DFT results

rhombohedral In5Al3P4Sb4 (R3m, no. 160), -0.8% biaxial strain in the (0001) plane by HSEsol -> average volume per atom 27.0 Å³ per atom
trigonal RuIrCo (P3m1, no. 156) by TM (remark: doubtful: it includes the strain energy of another functional's geometry) -> E_f 0.05 eV per atom
monoclinic CuBS2 (P21, no. 4), +0.75% uniaxial strain along [001] by HSE06 -> calculated band gap 2.24 eV; vs experiment: CuBS2 (I-42d): optical gap = 3.61 eV (at an unstated temperature, by diffuse reflectance, on a powder)
trigonal La6Mn2InGaS14 (P3, no. 143), spins alternating (0001) planes by rMS-RPBEl -> calculated band gap 1.89 eV
PtTe5 (Cmmm) by HSE06 -> density of states N(E) averaged over approximately E_F ± 0.2 eV 0.238 states/eV per atom
tetragonal Hf2Ni2AlAs (I-42d, no. 122) by r2SCAN+rVV10 -> hole effective mass (harmonic mean over directions) 0.610 m_e
monoclinic calcium metavanadate (CaV2O6) (C2/m, no. 12), -2.4% biaxial strain in the (001) plane by HSE06 -> calculated direct gap E_g,dir 4.644 eV, total energy per atom referenced to zero strain 5.407 meV atom⁻¹, average in-plane normal stress (+ tensile, − compressive) -2.092 GPa
orthorhombic V2MoO8 (Cmm2, no. 35), +0.75% uniaxial strain along [100] by TASK -> electron effective mass 1.00 m_e
orthorhombic Cs2Ag2HfSe4 (C222, no. 21) by vdW-DF3-opt1 -> calculated band gap 1.67 eV
trigonal In3Y4BN8 (P3m1, no. 156) by r2SCAN -> calculated direct gap E_g,dir 0.537 eV
rhombohedral ScCr2AlO6 (R3, no. 146), -0.8% uniaxial strain along [0001] by MGGAC -> calculated band gap 3.06 eV
Mg2CoAl (P63/mmc), on the lattice of Mg2PtAl by r2SCAN -> B_0 58 GPa
triclinic NbVPt14 (P-1, no. 2) by r2SCAN -> density of states N(E) averaged over approximately E_F ± 0.4 eV 0.857 states/eV per atom
rhombohedral In2CoNiBi2 (R3m, no. 160) by MACE-MPA-0 (machine-learned potential) -> lowest optical phonon frequency at Γ (imaginary shown as negative) 63.14 cm⁻¹
orthorhombic palladium disulfide (PdS2) (Pnnm, no. 58), +3.6% biaxial strain in the (100) plane by HSEsol -> calculated band gap 0.00 eV; vs experiment: unstrained PdS2 (Pbca): band gap = 0.7 eV
orthorhombic Ru3PtPdNi7 (Pmmm, no. 47) by PBEsol -> E_f 0.17 eV per atom